Within HSE06@PBE, InAsOF5 (C2/m, no. 12) is found to have a calculated minimum direct band gap of 2.464 eV.
Ba2SeS (P4/mmm, no. 123) (+2.4% isotropic strain within the (001) plane) was studied in MACE-MPA-0+D3(BJ) (machine-learned potential), where its V/N equals 35.8 A^3/atom.
metallic rhodium was studied in DFT-PBEsol, where its DOS within ~0.2 eV of EF equals 1.282 states/eV per atom, its average electron speed at the Fermi level equals 6.201 10⁵ m/s, its Hill shear modulus equals 177.1 GPa, its E_Hill equals 443.1 GPa, its stiffness matrix element C11 equals 473.9 GPa and its stiffness matrix element C12 equals 207.9 GPa. Experiment gives it a shear modulus of 154.2 GPa (single crystal, Voigt average of elastic constants measured at room temperature), a Young's modulus of 378 GPa, a C11 of 413 GPa (single crystal) and a C12 of 193.5 GPa (single crystal, 300 K).
Within DFT-PBEsol, SnGe3 (P-3m1, no. 164) (-1.6% isotropic strain within the (0001) plane) is found to have a lattice parameter a of 4.095 Å, a c-axis length of 13.80 Å, a volumetric mass density of 5.577 g/cm³, a mean NN distance of 2.492 Å, a min. Ge–1NN distance of 2.456 Å and a longest Ge bond length in the first coordination shell of 2.575 Å.
Within DFT-r2SCAN, tin monotelluride (P6_3/mmc, no. 194) (starting prototype: wurtzite) is found to have a V/N of 40.4 A^3/atom. In experiments on SnTe (Fm-3m), the volume is 31.55 Å³/atom (diffraction).
Within r²SCAN+D3(BJ), Al2PAs (P3m1, no. 156) (+1% uniaxial strain parallel to [0001]) is found to have an average high-frequency dielectric constant of 7.723.
Within DFT-PBEsol, W2Co3Ni3 (Pmmm, no. 47) is found to have a volumetric mass density of 13.15 g/cm³, a mean NN distance of 2.492 Å, a lattice parameter a of 3.489 Å, a cell parameter along the b axis of 3.654 Å, a c-axis length of 7.135 Å and a mean bond length between the W site and its 12 nearest neighbours of 2.525 Å.
Within optB88-vdW, NbW3Se6Te2 (Pm) (-1.6% uniaxial strain along [010]) is found to have a V/N of 23.1 A^3/atom.
Within DFT-PBEsol, SnSiS4 (I-4, no. 82) is found to have a bulk modulus B0 of 19 GPa.
A sheet of InGaSe2 was studied in PBE0@PBE, where its calculated electronic band gap equals 3.02 eV.
Within DFT-PBE, MoTi4V2N7 (R3m, no. 160) is found to have a heat of formation of -1.27 eV per atom.
KInTe2 (I4/mcm, no. 140) was studied in DFT-PBE, where its heat of formation equals -0.71 eV per atom.
HfNi6Ge3Si3 (P-6m2, no. 187) was studied in PET-MAD-S 1.6 (machine-learned potential), where its V/N equals 12.6 A^3/atom.
Within SevenNet-l3i5 (machine-learned potential), ZnIn2GeO6 (R-3) is found to have a V/N of 11.6 A^3/atom.
NaAlSi (P4/nmm) (+1% biaxial strain in the (110) plane) was studied in DFT-PBE, where its DOS within ~0.2 eV of EF equals 0.136 states/eV per atom, its E(ε) − E(0) equals 0.669 meV/atom and its average in-plane stress (tensile positive) equals 0.642 GPa.
Within DFT-PBE, AlMoCo6 (P-6m2) is found to have a DOS within ~0.2 eV of EF of 1.145 states/eV per atom, a spin polarisation of the electronic states near the Fermi level of -60.76 % and a largest local spin magnetic moment μ_spin of 1.023 μ_B.